First-principles data

orthorhombic La$_{2}$PdCuZn$_{4}$ (Amm2, No. 38) / r2SCAN+SOC / V/N 19.5 A^3/atom
trigonal TaV$_{3}$C$_{2}$N$_{2}$ (P3m1, No. 156) / DFT-r2SCAN / V/N 9.6 A^3/atom
orthorhombic ScIrGa$_{2}$ (Cmcm, No. 63), at 6 GPa / PET-OMat-S (machine-learned potential) / V/N 16.3 A^3/atom
L12 ZrRh$_{3}$, biaxial ε$_{∥}$ = +1.2%, (111) plane / PET-MAD-S 1.6 (machine-learned potential) / V/N 15.4 A^3/atom; vs measured: unstrained ZrRh3 (Pm-3m): volume = 15.14 Å³/atom (diffraction)
tetragonal Ti$_{2}$WRh$_{3}$ (P4/mmm, No. 123) / DFT-r2SCAN / V/N 14.6 A^3/atom
rhombohedral In$_{7}$P$_{2}$As$_{2}$Sb$_{3}$ (R3m, No. 160) / DFT-PBEsol / V/N 30.0 A^3/atom
CsKRb3F5 (Cm) / DFT-PBEsol / V/N 22.2 A^3/atom
rhombohedral Cd$_{2}$In$_{3}$GaO$_{8}$ (R$\bar{3}$m, No. 166) / DFT-PBEsol / V/N 13.2 A^3/atom
orthorhombic MnNi$_{5}$ (Cmmm, No. 65) / r2SCAN+rVV10 / V/N 10.8 A^3/atom
tetragonal ScHfAg$_{4}$ (P4/mmm, No. 123) / AM05 / V/N 17.9 A^3/atom
SrPdSn3 (I4mm) / r2SCAN+rVV10 / V/N 25.9 A^3/atom; vs measured: volume = 25.77 Å³/atom (diffraction)
tetragonal Ga$_{2}$Se$_{2}$Te (I4$_{1}$md, No. 109), -1% axial strain in the [001] direction / DFT-PBEsol / V/N 28.0 A^3/atom; vs measured: unstrained Ga2Se2Te (I41md): volume = 28.26 Å³/atom (diffraction)
tetragonal NaTaAs$_{2}$ (I$\bar{4}$2d, No. 122) / DFT-HSE06 / V/N 29.5 A^3/atom
Fe2Co (P-3m1), +3% biaxial strain in the (0001) plane / EAM (force field) / V/N 12.0 A^3/atom
tetragonal Ca$_{4}$Cl$_{3}$FAt$_{4}$ (I$\bar{4}$2m, No. 121) / r2SCAN+D3(BJ)-ATM / V/N 30.3 A^3/atom
CuAu-ordered copper indium sulfide / PET-OMAD-S (machine-learned potential) / V/N 20.8 A^3/atom; vs measured: CuInS2 (I-42d): volume = 21.20 Å³/atom (diffraction)
orthorhombic Pb$_{4}$SnS$_{3}$Se$_{2}$ (Imm2, No. 44) / DFT-PBEsol / V/N 26.4 A^3/atom
monoclinic Ga$_{2}$S$_{2}$Te (Cc, No. 9), +1.5% axial strain in the [100] direction / DFT-PBEsol / V/N 25.4 A^3/atom
tetragonal Ta$_{3}$Au$_{2}$ (I4/mmm, No. 139) / DFT-r2SCAN / V/N 17.6 A^3/atom
rhombohedral ordered Ba$_{0.5}$Ca$_{0.5}$S (R$\bar{3}$m, No. 166) / DFT-PBEsol / V/N 26.9 A^3/atom
Zn2PtAg (P4/mmm) / WC / V/N 14.5 A^3/atom
tetragonal MoRh$_{2}$Zn (P4/mmm, No. 123) / HISS / V/N 13.7 A^3/atom
monoclinic tungsten trioxide (WO$_{3}$) (P2$_{1}$/c, No. 14) / BEEF-vdW / V/N 14.1 A^3/atom; vs measured: WO3 (P4/nmm): volume = 13.83 Å³/atom (diffraction)
orthorhombic Ti$_{2}$TaCN$_{2}$ (Imm2, No. 44) / HSE03 / V/N 10.0 A^3/atom